Simulation summary

We ran PBEsol on PbSb2O6-type strontium metaantimonate (space group P-31m) and found that its static relative permittivity is 9.2.

When HfPbLi2Se4 (space group Pmm2) (under 2 GPa) is calculated with PBEsol, the lattice parameter a is 3.840 angstrom, the b is 5.395 angstrom, the c-axis lattice parameter is 8.379 angstrom, the ρ_calc is 6.846 g/cc and the nearest-neighbor distance averaged over all atoms is 2.676 angstrom.

When PtNi2Cu4 (space group R3m) (+1% uniaxial strain along [0001]) is calculated with PBE, the density of states N(E) averaged over approximately EF ± 0.2 eV is 0.666 states/eV per atom, the strain-induced change in total energy is 0.852 meV/atom and the axial stress under uniaxial loading (tensile positive) is 2.334 GPa.

We ran EAM (force field) on ZrCu (space group Pm-3m) (-1.5% biaxial strain in the (001) plane) and found that its strain-induced change in total energy is 1.986 meV/atom and its ⟨σ∥⟩ (tension positive) is -1.256 GPa.

When A15 vanadium-gallium is calculated with PBE (remark: doubtful), the net magnetization is 0.00 μ_B/atom.

We ran LDA+U on iron antimonate (space group Cmmm) (uniaxially strained by +2.4% along [010]) and found that its net magnetization is 0.00 μ_B/atom.

We ran PBE on PdCoFe2 (space group P4/mmm) (-3% (001) biaxial strain) and found that its net magnetization is 1.89 μ_B/atom.

When lithium metasilicate (space group Cmc2_1) (-2.4% (100) biaxial strain) is calculated with LDA, the minimum optical phonon frequency ω_min at the Γ point (imaginary modes negative) is 215.1 cm-1, the mean high-frequency relative permittivity is 2.766 and the direction-averaged n(0) is 1.663. In the lab, unstrained Li2SiO3 (Cmc21) shows a refractive index of 1.591 (at 589 nm, middle principal value).

We ran HSEsol on germanium disulfide-II and found that its theoretical minimum direct band gap is 3.692 eV.

We ran LDA on PtHfSe4 (space group C2/m) and found that its E_form is -0.77 eV atom⁻¹.

When iron (space group Im-3m) is calculated with WC, the net magnetization is 2.02 μ_B/atom. Experiment gives it a saturation moment per atom of 2.2 μB (bcc, 0 K).

When PbHfO2S (space group P4/mmm) (at 3 GPa) is calculated with r²SCAN, the electron effective mass is 0.19 m_0.

We ran HSE06@PBE on chalcopyrite MgSiN2 (space group I-42d) (-3.6% biaxial strain in the (001) plane, other dimensions held) and found that its theoretical minimum direct band gap is 5.096 eV. Experimentally, MgSiN2 (Pna21) has a smallest direct gap of 6.35 eV (film, optical transmittance).

We ran LDA on 1T-tantalum disulfide (remark: without LO-TO splitting) and found that its top zone-centre optical mode is 384 cm-1. Measurements on TaS2 (2H, P63/mmc) find a highest zone-centre phonon of 404 cm⁻¹ (single crystal, 300 K, Raman spectroscopy).

When gallium nitride is calculated with PBEsol, the volume is 11.4 Å³/atom. In the lab, it shows a volume of 11.52 Å³/atom (diffraction).

When AgTlVO4 (space group Pnma) is calculated with PBE+U, the E_form is -1.54 eV atom⁻¹.

When NiPdPtFe (space group Cmmm) is calculated with PBE, the volume is 13.7 Å³/atom.

When Ge11C (space group Cm) is calculated with r²SCAN, the theoretical E_gap is 0.00 eV.

When Pt3Ni4Ge3Si (space group P3m1) (-0.8% biaxial strain in the (0001) plane) is calculated with r²SCAN+rVV10, the density of states N(E) averaged over approximately EF ± 0.4 eV is 0.410 states/eV per atom.

We ran SevenNet-0 (machine-learned potential) on a two-dimensional crystal of Mo2SSe3 (uniaxially strained by +4% along a shortest lattice vector) and found that its strain-induced change in total energy is 10.07 meV/atom and its uniaxial stress (tension positive) is 2.568 N/m.

We ran PBE on vacancy-ordered double perovskite Cs2TeCl6 (space group Fm-3m) (-0.8% uniaxial strain along [110]) and found that its ρ_calc is 3.238 g/cc, its nearest-neighbor distance averaged over all atoms is 2.835 angstrom, its shortest Te–neighbor distance in the first coordination shell is 2.565 angstrom, its first-shell Te bond distance (max.) is 2.567 angstrom and its mean transverse normal strain is 0.211 %. In experiments on unstrained Cs2TeCl6 (Fm-3m), the density is 3.5 g/cm³.

When Sn3Ag5Ni4 (space group P3m1) is calculated with vdW-DF2, the volume is 18.8 Å³/atom.

When WZ indium phosphide ([1-100] axis strained by +1.6%, remaining dimensions unchanged) is calculated with HSE06@PBE, the theoretical E_gap is 1.30 eV. Measurements on InP (P63mc) find a band gap of 1.42 eV (nanostructure, 300 K, photoluminescence).

When NiSbSe4 (space group P2/m) (+2.25% (001) biaxial strain) is calculated with PBEsol, the lattice parameter a is 5.248 angstrom, the b is 3.807 angstrom, the c-axis lattice parameter is 6.387 angstrom, the ρ_calc is 6.458 g/cc, the nearest-neighbor distance averaged over all atoms is 2.494 angstrom and the shortest Ni–neighbor distance in the first coordination shell is 2.440 angstrom.